RS-DDH predicts that V_Sb^0 in SnCs2Sb2 (C2/c) (supercell size: 30 atoms) has a calculated largest spacing between adjacent energy levels near the Fermi level of 0.832 eV, a calculated ε(lowest unoccupied) − ε(highest occupied) of 0.832 eV, a cell spin magnetic moment of 1 Bohr magnetons and a largest atomic spin magnetic moment of 0.151 Bohr magnetons. In experiments on SnO2 (P42/mnm), the band gap is 3.6 eV (n-type). r2SCAN predicts that Si substituting for O in pyrite-type SnO2 (Pa-3) (12.5% Si) has a calculated largest spacing between adjacent energy levels near the Fermi level of 0.799 eV and a calculated ε(lowest unoccupied) − ε(highest occupied) of 0.166 eV. PBEsol gives LuCsTe2 (R-3m) a calculated largest spacing between adjacent energy levels near the Fermi level of 1.093 eV and a calculated ε(lowest unoccupied) − ε(highest occupied) of 1.093 eV. AM05 gives chalcopyrite-type CuPN2 a calculated largest spacing between adjacent energy levels near the Fermi level of 1.787 eV and a calculated ε(lowest unoccupied) − ε(highest occupied) of 1.787 eV. HSE06 predicts that In5P3AsSb (Cm) has a calculated largest spacing between adjacent energy levels near the Fermi level of 0.591 eV and a calculated ε(lowest unoccupied) − ε(highest occupied) of 0.591 eV. DD-r²SCANH predicts that lanthanum(III) tungstate (C2/c) has a calculated largest spacing between adjacent energy levels near the Fermi level of 6.614 eV and a calculated ε(lowest unoccupied) − ε(highest occupied) of 6.614 eV. Measurements on MgTe (F-43m) find a band gap of 3.6 eV. OFR2 predicts that B8 magnesium telluride has a calculated largest spacing between adjacent energy levels near the Fermi level of 1.112 eV and a calculated ε(lowest unoccupied) − ε(highest occupied) of 1.112 eV. HSE06+D3(BJ) predicts that Cl_S in ordered InSe0.75S0.25 (P6_3mc) (1 of 6 replaced) has a calculated largest spacing between adjacent energy levels near the Fermi level of 0.947 eV. As measured, Mn2Ca3O7 (Cmc21) has a band gap of 1.29 eV (polycrystal, 295 K, diffuse reflectance). HSE06 gives Ruddlesden–Popper Mn2Ca3O7 (Cmc2_1) (remark: not the ground state) a calculated largest spacing between adjacent energy levels near the Fermi level of 1.873 eV, a calculated ε(lowest unoccupied) − ε(highest occupied) of 1.873 eV and a largest atomic spin magnetic moment of 2.694 Bohr magnetons. Measurements on undoped BN (cubic, F-43m) find a band gap of 6.4 eV. r²SCAN+rVV10 predicts that a copper dopant on a boron site in c-boron nitride (on 1 of 27 sublattice sites) has a calculated largest spacing between adjacent energy levels near the Fermi level of 3.408 eV and a calculated ε(lowest unoccupied) − ε(highest occupied) of 0.000 eV. When undoped ZnTiO3 (R-3) is measured, the band gap is 3.1 eV. HSE06 predicts that Ni_Ti in LiNbO3-type zinc metatitanate (1 of 8 replaced) has a calculated largest spacing between adjacent energy levels near the Fermi level of 2.539 eV and a calculated ε(lowest unoccupied) − ε(highest occupied) of 2.539 eV. MVS gives Li_i^0 in LaOH (R-3m) (supercell size: 24 atoms) a calculated largest spacing between adjacent energy levels near the Fermi level of 2.738 eV and a calculated ε(lowest unoccupied) − ε(highest occupied) of 0.385 eV. HSE06 gives Zn substituting for Al in CuAlSSe (I212121) (12.5% Zn) a calculated largest spacing between adjacent energy levels near the Fermi level of 2.552 eV and a calculated ε(lowest unoccupied) − ε(highest occupied) of 0.000 eV. As measured, HgS (F-43m) has an optical gap of 0.54 eV (film, absorption edge from transmission and reflection). HSE06 gives Ge_Hg in β-mercury sulfide (1 of 16 replaced) a calculated largest spacing between adjacent energy levels near the Fermi level of 0.685 eV and a calculated ε(lowest unoccupied) − ε(highest occupied) of 0.685 eV. In experiments on GaN (P63mc), the band gap is 3.4 eV (hexagonal). HISS predicts that wurtzite gallium nitride (P6_3mc) has a calculated largest spacing between adjacent energy levels near the Fermi level of 4.048 eV and a calculated ε(lowest unoccupied) − ε(highest occupied) of 4.048 eV. HSE06 predicts that Hf_Cu in copper(I) tetracyanoborate (P-43m) (1 of 4 replaced) has a calculated largest spacing between adjacent energy levels near the Fermi level of 2.553 eV, a calculated ε(lowest unoccupied) − ε(highest occupied) of 0.314 eV, a cell spin magnetic moment of 1 Bohr magnetons and a largest atomic spin magnetic moment of 0.426 Bohr magnetons. Measurements on SnPSe3 (Pc) find a band gap of 2.0 eV (77 K). r2SCAN gives SnPSe3 (Pc) (remark: doubtful: this method may have relaxed the cell to another structure than the given one) a calculated largest spacing between adjacent energy levels near the Fermi level of 1.843 eV and a calculated ε(lowest unoccupied) − ε(highest occupied) of 1.843 eV. Experiment gives undoped AgC4NH3I (P-1) an optical gap of 2.92 eV (powder, diffuse reflectance). HSE06+D3(BJ) predicts that Al_C (site 3 of 4) in AgC4NH3I (P-1) (1 of 16 replaced) (remark: doubtful) has a calculated largest spacing between adjacent energy levels near the Fermi level of 1.329 eV. DD-r²SCANH predicts that Au_Ag in TaAgCl6 (R-3) (1 of 4 replaced) has a calculated largest spacing between adjacent energy levels near the Fermi level of 2.821 eV and a calculated ε(lowest unoccupied) − ε(highest occupied) of 2.821 eV. HSE06 gives Cd_Na in AgNa2P (Cmcm) (1 of 16 replaced) a calculated largest spacing between adjacent energy levels near the Fermi level of 0.448 eV and a calculated ε(lowest unoccupied) − ε(highest occupied) of 0.000 eV. HSE06 gives Ge_Sn in SnCd2Se4 (I-4) (1 of 5 replaced) a calculated largest spacing between adjacent energy levels near the Fermi level of 1.745 eV and a calculated ε(lowest unoccupied) − ε(highest occupied) of 1.745 eV. DD-RSH-CAM gives V_Zn^0 in Zn2Sc2O5 (P-3m1) (supercell size: 36 atoms) a calculated largest spacing between adjacent energy levels near the Fermi level of 3.249 eV, a cell spin magnetic moment of 2 Bohr magnetons and a largest atomic spin magnetic moment of 0.547 Bohr magnetons. DD-RSH-CAM gives As_Sb (site 2 of 4) in Al3In2PSb4 (Imm2) (1 of 20 replaced) a calculated largest spacing between adjacent energy levels near the Fermi level of 0.919 eV and a calculated ε(lowest unoccupied) − ε(highest occupied) of 0.919 eV. HSE06 gives Cl substituting for Br in a sheet of ZrS2Br2 (3.57% Cl) a calculated largest spacing between adjacent energy levels near the Fermi level of 2.519 eV and a calculated ε(lowest unoccupied) − ε(highest occupied) of 2.519 eV.